Computed values

According to r²SCAN, CaMg2Bi2 (P-3m1) (+1.5% biaxial strain in the (0001) plane) has a lattice constant a of 4.819 Å, a lattice constant c of 7.637 Å, a density of 5.479 g/cm³, a mean distance to the nearest neighbour of 3.026 Å, a shortest distance from Bi to its first shell of neighbours of 2.948 Å and a longest distance from Bi to its first shell of neighbours of 3.341 Å. In the lab, unstrained CaMg2Bi2 (Al2CaSi2 type, P-3m1) shows a density of 5.8 g/cm³ (direct density measurement). In the lab, unstrained CaMg2Bi2 (CaAl2Si2 type, trigonal, P-3m1) shows a = 4.733, c = 7.678 Å (300 K, neutron powder diffraction).
According to r²SCAN, SnGeSi<sub>4</sub> (P3m1) has a lattice constant a of 4.001 Å, a lattice constant c of 19.72 Å, a density of 3.689 g/cm³ and a mean distance to the nearest neighbour of 2.410 Å.
According to r²SCAN, Ga<sub>2</sub>Ru (Fddd) (+1% equibiaxial strain in (100)) has a lattice constant a of 4.696 Å, a lattice constant b of 8.269 Å, a lattice constant c of 8.768 Å, a density of 9.386 g/cm³, a mean distance to the nearest neighbour of 2.575 Å and a shortest distance from Ru to its first shell of neighbours of 2.575 Å. Experimentally, Ga2Ru (orthorhombic TiSi2 type, Fddd) has a = 8.19, c = 8.712 Å (ceramic, powder XRD, on the paper's own axes).
At the r²SCAN level, titanite-type CaGe<sub>2</sub>O<sub>5</sub> (C2/c) (-2% equibiaxial strain in (001)) shows a lattice constant a of 6.427 Å, a lattice constant b of 8.611 Å, a lattice constant c of 6.910 Å, a density of 4.968 g/cm³, a mean distance to the nearest neighbour of 1.829 Å and a shortest distance from Ca to its first shell of neighbours of 2.257 Å. In experiments on unstrained CaGe2O5 (phase not stated), the density is 4.86 g/cm³.